DFT results

| Crystal | Space group | Functional | Result | experiment |
|---|---|---|---|---|
| Sr$_2$PdC$_3$ | No. 164 | r2SCAN | maximum phonon frequency ω$_{max}$ at the Gamma point (no NAC) 1407 cm-1; wavenumber of the softest optical phonon 26 cm-1; root mean square phonon frequency ω$_{rms}$ 684 cm-1 | - |
| ilmenite NaNbO$_3$ | - | r2SCAN | maximum phonon frequency ω$_{max}$ at the Gamma point (no NAC) 795 cm-1; position of the strongest Raman peak between 120 and 400 cm⁻¹ 286 cm-1; scattering efficiency S of the strongest band at Raman shifts from 120 to 400 cm⁻¹ 92.8 10⁻⁹ per cm and steradian; combined scattering efficiency of all Raman peaks from 120 to 400 cm⁻¹ (longitudinal optical phonons omitted) 283.9 10⁻⁹ per cm and steradian; integrated intensity of the strongest Raman peak between 120 and 400 cm⁻¹ relative to the whole spectrum 10 % | - |
| TiTcH$_3$ | No. 129 | r2SCAN | maximum phonon frequency ω$_{max}$ at the Gamma point (no NAC) 1385 cm-1; wavenumber of the softest optical phonon 102 cm-1; frequency ω for in-phase motion of hydrogen and its periodic copies 1218 cm-1 | - |
| NaLaRhH5 | P4/nmm | r2SCAN | maximum phonon frequency ω$_{max}$ at the Gamma point (no NAC) 1845 cm-1; wavenumber of the most intense infrared absorption band 1545 cm-1; relative contribution of the strongest band to the total infrared intensity 48 %; integrated intensity of the strongest infrared band 3108 km/mol per formula unit; volume-normalised total infrared band strength 63.66 km/mol per Å³ | - |
| K2Pb2Ge2O7 | R-3m | r2SCAN | maximum phonon frequency ω$_{max}$ at the Gamma point (no NAC) 914 cm-1 | - |
| YPd$_3$Si$_2$ | No. 74 | r2SCAN | maximum phonon frequency ω$_{max}$ at the Gamma point (no NAC) 373 cm-1; wavenumber of the softest optical phonon 21 cm-1; frequency ω for in-phase motion of yttrium and its periodic copies 118 cm-1 | - |
| Y$_5$Os$_4$Si$_{14}$ | No. 14 | r2SCAN | maximum phonon frequency ω$_{max}$ at the Gamma point (no NAC) 530 cm-1; wavenumber of the softest optical phonon 79 cm-1; frequency ω for in-phase motion of yttrium and its periodic copies 154 cm-1 | - |
| LiLa2O2(PO4) | C2 | r²SCAN+rVV10 | maximum phonon frequency ω$_{max}$ at the Gamma point (no NAC) 1066 cm-1; position of the strongest Raman peak between 120 and 400 cm⁻¹ 313 cm-1; scattering efficiency S of the strongest band at Raman shifts from 120 to 400 cm⁻¹ 68.4 10⁻⁹ per cm and steradian; combined scattering efficiency of all Raman peaks from 120 to 400 cm⁻¹ (longitudinal optical phonons omitted) 138.2 10⁻⁹ per cm and steradian; integrated intensity of the strongest Raman peak between 120 and 400 cm⁻¹ relative to the whole spectrum 21 % | - |
| MgNi$_3$H | No. 221 | r2SCAN | maximum phonon frequency ω$_{max}$ at the Gamma point (no NAC) 681 cm-1; wavenumber of the softest optical phonon 187 cm-1; frequency ω for in-phase motion of hydrogen and its periodic copies 673 cm-1 | - |
| LaAu$_2$Si$_2$ | No. 139 | r2SCAN | maximum phonon frequency ω$_{max}$ at the Gamma point (no NAC) 416 cm-1; wavenumber of the softest optical phonon 56 cm-1; frequency ω for in-phase motion of lanthanum and its periodic copies 101 cm-1 | - |
| SnS$_8$F$_2$ | No. 1 | r2SCAN | maximum phonon frequency ω$_{max}$ at the Gamma point (no NAC) 530 cm-1; scattering efficiency S of the strongest band at Raman shifts from 120 to 400 cm⁻¹ 723.4 10⁻⁹ per cm and steradian; combined scattering efficiency of all Raman peaks from 120 to 400 cm⁻¹ (longitudinal optical phonons omitted) 3059.7 10⁻⁹ per cm and steradian; integrated intensity of the strongest Raman peak between 120 and 400 cm⁻¹ relative to the whole spectrum 10 % | - |
| NaBO$_2$ | No. 36 | r2SCAN | maximum phonon frequency ω$_{max}$ at the Gamma point (no NAC) 1528 cm-1; frequency of the highest-intensity Raman-active mode above 50 cm⁻¹ 1528 cm-1; Raman efficiency of the most intense line above 50 cm⁻¹ 14.9 10⁻⁹ per cm and steradian; combined scattering efficiency of all Raman peaks above 50 cm⁻¹ (longitudinal optical phonons omitted) 50.4 10⁻⁹ per cm and steradian; integrated intensity of the strongest Raman peak relative to the total above 50 cm⁻¹ (LO modes excluded) 30 % | - |
| brannerite-type ZnV$_2$O$_6$ | No. 12 | r²SCAN+rVV10 | maximum phonon frequency ω$_{max}$ at the Gamma point (no NAC) 936 cm-1; position of the strongest Raman peak between 700 and 1400 cm⁻¹ 936 cm-1; scattering efficiency S of the strongest band at Raman shifts from 700 to 1400 cm⁻¹ 2255.6 10⁻⁹ per cm and steradian; combined scattering efficiency of all Raman peaks from 700 to 1400 cm⁻¹ (longitudinal optical phonons omitted) 3219.7 10⁻⁹ per cm and steradian; integrated intensity of the strongest Raman peak between 700 and 1400 cm⁻¹ relative to the whole spectrum 31 % | highest zone-centre phonon = 914 cm⁻¹ (powder, Raman) |
| SrPd$_2$As$_2$ | No. 139 | r²SCAN+rVV10 | maximum phonon frequency ω$_{max}$ at the Gamma point (no NAC) 212 cm-1; wavenumber of the softest optical phonon 39 cm-1; frequency ω for in-phase motion of strontium and its periodic copies 114 cm-1 | - |
| AlSeBr | No. 31 | r²SCAN+rVV10 | maximum phonon frequency ω$_{max}$ at the Gamma point (no NAC) 447 cm-1; position of the strongest Raman peak between 120 and 400 cm⁻¹ 155 cm-1; scattering efficiency S of the strongest band at Raman shifts from 120 to 400 cm⁻¹ 642.6 10⁻⁹ per cm and steradian; combined scattering efficiency of all Raman peaks from 120 to 400 cm⁻¹ (longitudinal optical phonons omitted) 723.6 10⁻⁹ per cm and steradian; integrated intensity of the strongest Raman peak between 120 and 400 cm⁻¹ relative to the whole spectrum 52 % | - |
| BaCO$_3$ | No. 186 | r2SCAN | maximum phonon frequency ω$_{max}$ at the Gamma point (no NAC) 1445 cm-1; position of the strongest Raman peak between 120 and 400 cm⁻¹ 143 cm-1; scattering efficiency S of the strongest band at Raman shifts from 120 to 400 cm⁻¹ 113.3 10⁻⁹ per cm and steradian; combined scattering efficiency of all Raman peaks from 120 to 400 cm⁻¹ (longitudinal optical phonons omitted) 188.2 10⁻⁹ per cm and steradian; integrated intensity of the strongest Raman peak between 120 and 400 cm⁻¹ relative to the whole spectrum 46 % | BaCO3 (Pnma): highest zone-centre phonon = 1520 cm⁻¹ (unpolarised Raman) |